Calculated properties

SnZrS3Se (space group Cm) | r²SCAN+D3(BJ) | atomic volume: 24 Å^3/atom
thortveitite (O7Sc2Si2) | MACE-MPA-0+D3(BJ) (machine-learned potential) | atomic volume: 12 Å^3/atom [measured: volume 11.47 Å³/atom (diffraction)]
Bi2In4PSb (space group P-4m2) | r2SCAN | atomic volume: 34 Å^3/atom
F2OTe (space group P1) | PET-OMat-S+D3(BJ) (machine-learned potential) | atomic volume: 16 Å^3/atom [measured: F2OTe (P21): volume 15.07 Å³/atom (diffraction)]
ZrSi2C3 (space group Imm2) | PBEsol | atomic volume: 12 Å^3/atom
Mg3N3Ta (space group Cmcm), biaxial ε_∥ = +1%, (100) plane | r²SCAN+SOC | atomic volume: 13 Å^3/atom
AgCd2Fe (space group P4/mmm), biaxial ε_∥ = +1%, (001) plane | HSE12s (remark: doubtful) | atomic volume: 19 Å^3/atom
Al3As5In2 (space group I-4m2) | TM | atomic volume: 25 Å^3/atom
S3TeZr2 (space group P3m1) | LDA | atomic volume: 23 Å^3/atom
CdKNaSe2 (space group I-4m2) | PET-OMAD-S (machine-learned potential) | atomic volume: 27 Å^3/atom
GaOSc3 (space group Pm-3m) | r2SCAN | atomic volume: 16 Å^3/atom
Ag2MgSn (space group P4/mmm) | HISS | atomic volume: 20 Å^3/atom
C3Ti2WZr3 (space group P3m1) | PBEsol | atomic volume: 15 Å^3/atom
InN2Sc (space group I41/amd) | PET-OMAD-S+D3(BJ) (machine-learned potential) | atomic volume: 12 Å^3/atom
Ge3Nb4Sc4Sn (space group I4mm) | r²SCAN+rVV10 | atomic volume: 19 Å^3/atom
AuCaPt2Y2 (space group I4mm) | MS-B86bl | atomic volume: 22 Å^3/atom